Computed values

| Crystal | Space group | System | Method | Remark | Result | experiment |
|---|---|---|---|---|---|---|
| Nb2W3C2N3 | Pm, monoclinic | - | PET-OMat-S (machine-learned potential) | - | mean atomic volume 10.7 Å3/atom | - |
| CaTi2SnO6 | P4/mmm, tetragonal | on the lattice of PbTi2SnO6 | GGA-PBEsol | without LO-TO splitting | maximum zone-center phonon frequency (no LO-TO splitting) 777 cm-1 | - |
| TaNbO5 | I4mm, tetragonal | at 8 GPa | GGA-PBEsol | - | mean atomic volume 17.9 Å3/atom | - |
| Ba2LaNbO6 | C2/m, monoclinic | +3% uniaxial strain along [001] | GGA-PBE | - | elastic strain energy 6.639 meV atom⁻¹; axial stress under uniaxial loading (tensile positive) 4.409 GPa | - |
| ZrVS4 | P-6m2 | +1% biaxial strain in the (0001) plane, other dimensions held | r²SCAN | - | total magnetic moment per atom 0.17 μ_B/atom | - |
| ZrSn2PtSe8 | - | nanosheet, +0.75% biaxial strain in its plane | GGA-PBEsol | - | ionization potential 5.78 eV | - |
| 2H-silicon carbide | - | +2% biaxial strain in the (0001) plane | GFN1-xTB (tight binding) | - | mean atomic volume 11.7 Å3/atom | unstrained SiC (P63mc): volume 10.34 Å³/atom (diffraction) |
| W2GeSi3 | Amm2, orthorhombic | +1.5% biaxial strain in the (100) plane | GGA-PBEsol | - | length of lattice vector a 4.539 Å; lattice parameter b 4.635 Å; lattice parameter c 8.023 Å; calculated density 10.32 g/cm3; mean nearest-neighbour (NN) spacing 2.620 Å; minimum first-shell coordination distance d_min of W 2.608 Å | - |
| InGa4AlN6 | P3m1, trigonal | -3% uniaxial strain along [0001], other dimensions held | revPBE | - | calculated E_gap 1.37 eV | - |
| SbAlSe2Te | R3m | - | PBE+D3(BJ) | doubtful: the gap is so narrow that the bands may be inverted | hole effective mass m_h* harmonically averaged over directions 0.230 mₑ | - |
| In2GaAlSb4 | P-4m2, tetragonal | - | r²SCAN | - | bulk modulus B_0 48 GPa | - |
| TaNbP2 | C2 | - | GGA-PBE | - | length of lattice vector a 4.724 Å; lattice parameter b 11.43 Å; lattice parameter c 7.467 Å; calculated density 8.741 g/cm3; mean nearest-neighbour (NN) spacing 2.538 Å; cell angle beta (conventional cell) 108.4 ° | - |
| face-centered cubic palladium | - | - | GGA-PBE | - | mean atomic volume 15.4 Å3/atom | volume 14.75 Å³/atom (diffraction) |
| Gd3ReO7 | Cmcm | - | PBE+U | - | largest local magnetic moment (spin contribution) 6.850 μ_B | - |
| HfNiGe2 | Pmn21 | -2.4% uniaxial strain along [001] | GGA-PBEsol | - | longest Hf bond length in the first coordination shell 3.167 Å; mean transverse strain ε_trans 0.537 % | - |
| NbMo2 | P-3m1, trigonal | +3% shear strain between [1-100] and [0001] | GGA-PBE | - | softest optical mode frequency at q = 0 (negative if unstable) 195.3 cm-1 | - |